DFT results

| Formula | Symmetry | Case | experiment | Theory | Remark | Result |
|---|---|---|---|---|---|---|
| Sr2Al2O5 | Ima2 | - | - | r²SCAN | - | elastic constant (C11) 168 GPa; elastic constant (C12) 120 GPa; elastic constant (C13) 114 GPa; elastic constant (C22) 249 GPa; elastic constant (C23) 53.3 GPa; elastic constant (C33) 278 GPa |
| ordered Mg0.5Hg0.5SnAs2 | I-4 | p-type carriers | - | HSE06 with spin–orbit coupling | - | highest power factor over relaxation time (300 K) 8.1 ×10¹⁰ W/(m K² s); highest power factor over relaxation time (600 K) 28 ×10¹⁰ W/(m K² s); highest power factor over relaxation time (900 K) 52 ×10¹⁰ W/(m K² s) |
| Zr2Pt2GaSb | I-42d | at 600 K | - | r²SCAN | - | median free path (heat carriers) 32 nm; median speed (heat carriers) 2.3 km/s; median lifetime (heat carriers) 13 ps |
| Ba2SmInSe5 | Cmc21 | - | - | r2SCAN+rVV10 | 4f levels left out | spontaneous polarisation 27.2 μC/cm²; switching barrier upper bound 148 meV/atom; polar well depth upper bound 148 meV/atom; ideal switching field upper bound 68.4 MV/cm; non-polar reference's energy above the crystal 148 meV/atom |
| Ca2MoF8 | C2/m | - | - | r2SCAN+U | - | rms displacement along one axis at 0 K (Ca) 0.049 Å; rms displacement along one axis at 0 K (Mo) 0.035 Å; rms displacement along one axis at 0 K (F) 0.063 Å |
| AlGeSe | R-3m | - | - | r2SCAN+rVV10 | - | vibrational free energy (50 K) 38 meV/atom; vibrational free energy (100 K) 35 meV/atom; vibrational free energy (200 K) 17 meV/atom; vibrational free energy (298 K) -10 meV/atom; vibrational free energy (600 K) -134 meV/atom; vibrational free energy (1000 K) -358 meV/atom |
| Li2SiO3 | Cmc2_1 | - | - | r²SCAN | signs depend on the cell's orientation | second-harmonic coefficient (d33) -0.67 pm/V; second-harmonic coefficient (d32) 0.14 pm/V; second-harmonic coefficient (d31) -0.07 pm/V |
| NiAs-type IrSn | - | - | - | r²SCAN | - | rms displacement along one axis at 298 K (Ir) 0.075 Å; rms displacement along one axis at 298 K (Sn) 0.078 Å |
| ScSbSe3 | P21/m | - | - | r2SCAN+rVV10 | - | mean phonon frequency (Sc) 194 cm-1; mean phonon frequency (Sb) 112 cm-1; mean phonon frequency (Se) 132 cm-1 |
| Ca2Ga2SiO6(OH)2 | I-42m | - | - | r²SCAN | - | highest polar longitudinal frequency 3829 cm-1 |
| β-GaO(OH) | Pmn2_1 | - | - | r²SCAN | - | strongest infrared line 2801 cm-1; strongest infrared line's intensity 2125 km/mol; total infrared intensity 5019 km/mol; highest polar longitudinal frequency 2968 cm-1 |
| tetragonal TlSe | - | - | - | HSE06 with spin–orbit coupling | - | undoped conductivity over relaxation time (a, 300 K) 0.00038 ×10¹⁸ per Ω m s; undoped conductivity over relaxation time (a, 600 K) 0.071 ×10¹⁸ per Ω m s; undoped conductivity over relaxation time (a, 900 K) 0.51 ×10¹⁸ per Ω m s; undoped conductivity over relaxation time (c, 300 K) 0.00036 ×10¹⁸ per Ω m s; undoped conductivity over relaxation time (c, 600 K) 0.070 ×10¹⁸ per Ω m s; undoped conductivity over relaxation time (c, 900 K) 0.52 ×10¹⁸ per Ω m s |
| CaAs2O6 | P-31m | p-type carriers | - | r2SCAN with spin–orbit coupling | The holes are so heavy that they may hop rather than move in bands, which the calculation assumes | Seebeck coefficient at 900 K (doping 1e+18 per cm³) 920 μV/K; Seebeck coefficient at 900 K (doping 1e+19 per cm³) 722 μV/K; Seebeck coefficient at 900 K (doping 1e+20 per cm³) 524 μV/K; Seebeck coefficient at 900 K (doping 1e+21 per cm³) 326 μV/K |
| SrZnOSe | P6_3mc | conduction electrons | - | r2SCAN with spin–orbit coupling | - | Seebeck coefficient at 900 K (doping 1e+18 per cm³) -454 μV/K; Seebeck coefficient at 900 K (doping 1e+19 per cm³) -261 μV/K; Seebeck coefficient at 900 K (doping 1e+20 per cm³) -107 μV/K |
| α-SnS | Pnma | - | electronic permittivity 19 (single crystal, along b, 300 K, oscillator fit to polarised far-infrared reflectivity), static permittivity 32 (orthorhombic, distorted NaCl) | r²SCAN | - | mean electronic permittivity 12.50; mean static permittivity 27.6; mean polar phonon 33 meV; mean phonon 19 meV |
| BIBO (BiB3O6) | - | - | volume 11.13 Å³/atom (diffraction) | r²SCAN | - | volume 11.4 Å³/atom |